Computed values

PET-MAD-S 1.6 (machine-learned potential) run on BaCaAu2Bi2 (P-3m1), in the unit cell of BaCaAu2Sb2 finished: lowest zone-centre optic mode frequency (negative when imaginary) = 41.50 cm^-1
SevenNet-l3i5 (machine-learned potential) run on A15 Ti3Ir (Pm-3n), +3.6% biaxial strain in the (001) plane finished: lowest zone-centre optic mode frequency (negative when imaginary) = 77.93 cm^-1
EAM (force field) run on WPt3 (Pmmm) finished: cell volume per atom = 16 A^3/atom
HISS run on Pb4SSe2Te (P4/mmm) finished: calculated smallest valence-to-conduction band gap at the same k-point = 0.629 eV
r²SCAN+SOC run on Cd4STeSe2 (Pc) (remark: doubtful: it includes the strain energy of another functional's geometry) finished: ΔH_f = -0.7 eV atom⁻¹
MACE-MPA-0 (machine-learned potential) run on ZrFe4Au (F-43m), -1.5% biaxial (001) strain at constant perpendicular cell length finished: strain-induced change in total energy = 8.137 meV atom⁻¹, mean biaxial stress (tension positive) = -6.339 GPa
GGA-PBEsol run on Ba2AgP (R-3m) finished: lowest zone-centre optic mode frequency (negative when imaginary) = 57.54 cm^-1
LDA run on MgGa2SiN4 (I-42m) (remark: doubtful: it includes the strain energy of another functional's geometry) finished: ΔH_f = -1.1 eV atom⁻¹
r²SCAN-L run on Cd6S4TeSe (Cm) finished: cell volume per atom = 28 A^3/atom
r²SCAN run on RbKAu2SeS (Amm2), ε_biax = +0.5% in the (001) plane finished: static dielectric constant = 9
PET-OMAD-S (machine-learned potential) run on CdSnAsSb (I212121) finished: ΔH_f = 0.0 eV atom⁻¹
LDA+U run on tetragonal strontium molybdate (remark: without LO-TO splitting) finished: highest Γ-point phonon frequency = 900 cm^-1; vs measured: highest zone-centre phonon = 888 cm⁻¹ (spontaneous Raman)
HSE run on CsLi2Cl3 (P-4m2) finished: cell volume per atom = 26 A^3/atom
GGA-PBEsol run on MgLi2SnSe4 (I-4) finished: mean high-frequency relative permittivity = 5.541, zero-frequency electronic refractive index (directional average) = 2.354
PET-OMAD-S+D3(BJ) (machine-learned potential) run on Al4P3As (R3m), under 8 GPa finished: cell volume per atom = 19 A^3/atom
PET-OMAD-S (machine-learned potential) run on In3GaN4 (Cm) finished: longitudinal acoustic velocity (polycrystalline average) = 5.646 km s⁻¹, polycrystalline shear wave velocity = 2.931 km s⁻¹, elastic Debye temperature θ_D = 401.1 K
HSE run on InGa2Al2P5 (I-4m2) finished: calculated energy band gap = 2.1 eV
PET-OMAD-S (machine-learned potential) run on Sr3Tl2As4 (C2/m) finished: cell volume per atom = 28 A^3/atom
HSE run on rutile molybdenum dioxide (remark: doubtful: differences from other cells or methods may come from unequal k-meshes, smearings or other settings) finished: largest on-site spin moment = 1.354 μB
r²SCAN run on LiMnSb (P4/nmm) (remark: not the ground state; doubtful) finished: cell volume per atom = 23 A^3/atom
r²SCAN run on Cs2NaAsF6 (Fm-3m) finished: cell volume per atom = 17 A^3/atom
HSE run on Al2S2Se (I41md) finished: calculated energy band gap = 3.9 eV
GGA-PBEsol run on Ga3AlP3N (Amm2) finished: calculated energy band gap = 0.0 eV
PBEsol+D3(BJ) run on fluorine (F) (C2/m) finished: lowest zone-centre optic mode frequency (negative when imaginary) = 76.14 cm^-1
r²SCAN+SOC run on Sc3Bi2Te (C2/m) finished: density of states N(E) averaged over approximately E_F ± 0.4 eV = 0.508 states/eV per atom
DD-r²SCANH run on KTaAs2 (I-42d), +1.6% biaxial (001) strain at constant perpendicular cell length finished: calculated energy band gap = 1.0 eV
HSE run on AgTi2As3 (P-4m2) finished: lowest zone-centre optic mode frequency (negative when imaginary) = 59.29 cm^-1
GGA-PBEsol run on HfNbMo3 (R3m) finished: ΔH_f = -0.1 eV atom⁻¹
HLE17 run on CaSc2Se4 (I422) finished: m_e* = 1.24 m₀
r²SCAN run on GaAl2P3 (Imm2), ε_[100] = +1%, uniaxial finished: maximum first-shell Al–neighbour separation r_max = 2.374 Å, strain averaged over the two transverse directions = -0.240 %
GGA-PBEsol run on Ni3Rh (Pm-3m) (remark: without LO-TO splitting) finished: highest Γ-point phonon frequency = 274 cm^-1
r²SCAN run on IrPtAl2 (P4/mmm) finished: cell volume per atom = 14 A^3/atom